Q: What does WC give for ScGeIO6 (P312) (on the lattice of ScPbIO6)?
A: The calculated direct gap Eg,dir is 0.858 eV.

Q: What does r²SCAN give for AgCoInPd (Pmmm) (shear strain of +3% between the [001] and [010] directions)?
A: The total magnetic moment per atom is 0.4 μB per atom.

Q: What does r²SCAN give for Al2Ge2La (P-3m1)?
A: The crystallographic density Dx is 4.993 g/cc, the nearest-neighbor distance averaged over all atoms is 2.674 Å, the lattice parameter a is 4.289 Å, the c lattice constant is 7.060 Å and the average distance from the La site to its 6 nearest neighbors is 3.138 Å.
As measured, Al2Ge2La (P-3m1) has a = 4.297, c = 7.013 Å (diffraction).

Task: estimate the HSE06 result for TiSi2C3 (P63mc).
Answer: calculated E_gap 1.9 eV

Task: estimate the TASK result for Ag4TiTe4 (I-42m).
Answer: electron effective mass m* 0.91 mₑ

Q: What does LDA give for Ca3F2Ge (Cmcm)?
A: The calculated E_gap is 1.0 eV.

Task: estimate the optB88-vdW result for rocksalt gallium telluride (remark: without LO-TO splitting).
Answer: highest-frequency Γ mode without LO–TO splitting 72 cm^-1
When GaTe (C2/m) is measured, the highest zone-centre phonon is 284 cm⁻¹ (Raman scattering).

Task: estimate the PET-OMat-S (machine-learned potential) result for CGaV2 (R-3m).
Answer: wavenumber of the lowest-lying optical phonon at the Brillouin zone centre (negative if imaginary) 128.9 cm^-1

Q: What does HSE06 give for barium platinate (Cmcm)?
A: The ΔHf is -1.4 eV per atom.

Task: estimate the r²SCAN result for monoclinic hafnium molybdate (C2/c) (remark: without LO-TO splitting).
Answer: highest-frequency Γ mode without LO–TO splitting 1026 cm^-1

Q: What does r²SCAN+D3(BJ) give for BrCl3Sr4Te2 (Cm) (remark: doubtful)?
A: The hole conductivity effective mass (directional harmonic mean) is 0.832 mₑ.

Task: estimate the rVV10 result for AsCa2Ge4P3 (Pm) (shear strain of +2.25% between the [010] and [001] directions).
Answer: calculated E_gap 0.0 eV